DFT results

Ru3HgC in Pm-3m, cubic, -2% [110] uniaxial strain | rev-vdW-DF2 (remark: doubtful) | net magnetic moment: 0.00 μB/atom
cubic perovskite SrFeO3 in Pm-3m | DFT (PBEsol) (remark: doubtful: the k-mesh, or the interpolation on it, may be too coarse) | net magnetic moment: 0.69 μB/atom; vs expt.: saturation moment per atom 0.7 μB (in a saturating field, 4 K, pulsed-field magnetization along [111])
Cs2MnTe2 in Ibam, orthorhombic, -3% [010] uniaxial strain | SCAN | net magnetic moment: 1.00 μB/atom
Rb2Mn2CoO4 in C2/c, monoclinic | r2SCAN meta-GGA | net magnetic moment: 0.00 μB/atom
Ni3Fe in I4/mmm, tetragonal, -2.4% (001) biaxial strain | DFT (PBEsol) | net magnetic moment: 1.11 μB/atom; vs expt.: unstrained Ni3Fe (Pm-3m): saturation moment per atom 1.183 μB (magnetic induction)
MoCo2 in Fd-3m, cubic | DFT (PBE) (remark: doubtful) | net magnetic moment: 0.62 μB/atom
MoVP2F2 in P-6m2 | LDA+U | net magnetic moment: 0.02 μB/atom
V2SSe3 in P3m1 | PBE+D3(BJ) | net magnetic moment: 0.26 μB/atom
Mg2Ag3VO6 in Fddd, orthorhombic | r2SCAN meta-GGA | net magnetic moment: 0.00 μB/atom
Cs2MnS2 in Ibam, orthorhombic | DFT (PBE) (remark: not the ground state) | net magnetic moment: 1.00 μB/atom
La2ScRuO6 in Fm-3m, cubic | DFT-LDA | net magnetic moment: 0.00 μB/atom
PdFe in Pm-3m, on the lattice of CoFe | DFT (PBEsol) | net magnetic moment: 1.61 μB/atom; vs expt.: unstrained Fe0.5Pd0.5 (alloy, Fm-3m): saturation moment per atom 1.604 μB
VPt2Se4Te2 in P-3m1, at 4 GPa | DFT (PBE) | net magnetic moment: 0.17 μB/atom
TiFeTe4 in P2/m, monoclinic | r²SCAN+rVV10 | net magnetic moment: 0.00 μB/atom
Cr3Si4As2 in C222, orthorhombic | DFT (PBEsol) | net magnetic moment: 0.16 μB/atom
WReSe4 in P-6m2, hexagonal | SCAN | net magnetic moment: 0.16 μB/atom
PrN in Fm-3m, cubic | HSE06 hybrid DFT | net magnetic moment: 0.99 μB/atom
HfVO4 in P4/mmm, tetragonal | TPSS | net magnetic moment: 0.17 μB/atom
Ni2V3SbO8 in C2, monoclinic | r2SCAN meta-GGA | net magnetic moment: 0.00 μB/atom
HfRuTi2O8 in C2/m, monoclinic, with the lattice vectors of HfZrTi2O8 | DFT (PBEsol) | net magnetic moment: 0.17 μB/atom
K3Cu2NiF9 in P4/mmm, tetragonal | r2SCAN meta-GGA | net magnetic moment: 0.14 μB/atom
Cs2Tl2MnO4 in P21/m, monoclinic | r2SCAN meta-GGA | net magnetic moment: 0.33 μB/atom
VNbO4 in Cmmm | MS2 | net magnetic moment: 0.32 μB/atom
Sr2Fe7F18 in P-1, triclinic | PBE+U | net magnetic moment: 0.15 μB/atom
MnFePt3Ni3 in P-4m2, tetragonal, -3% (001) biaxial strain | DFT (PBE) | net magnetic moment: 1.21 μB/atom
Na4RuIrO6 in C2, at 6 GPa | r²SCAN+rVV10 | net magnetic moment: 0.25 μB/atom
Co4InBi in P-6m2, hexagonal, under 6 GPa pressure | vdW-DF-cx | net magnetic moment: 0.44 μB/atom
MnZnO3 in R32, rhombohedral, +3% (0001) biaxial strain | DFT-LDA | net magnetic moment: 0.00 μB/atom
Ba2RuNbO6 in P4/mmm, tetragonal | vdW-DF2 | net magnetic moment: 0.11 μB/atom
L21 Co2FeAl, +1.5% [001] uniaxial strain | revTPSS | net magnetic moment: 1.25 μB/atom; vs expt.: unstrained Co2FeAl (Fm-3m): saturation moment per atom 1.32 μB (low temperature compared to Tc, SQUID magnetometry)
MnNiB2P2 in Pm, monoclinic, +2.4% (010) biaxial strain | DFT-LDA | net magnetic moment: 0.23 μB/atom
Cu2MnBr6, sheet | DFT (PBE) | net magnetic moment: 0.33 μB/atom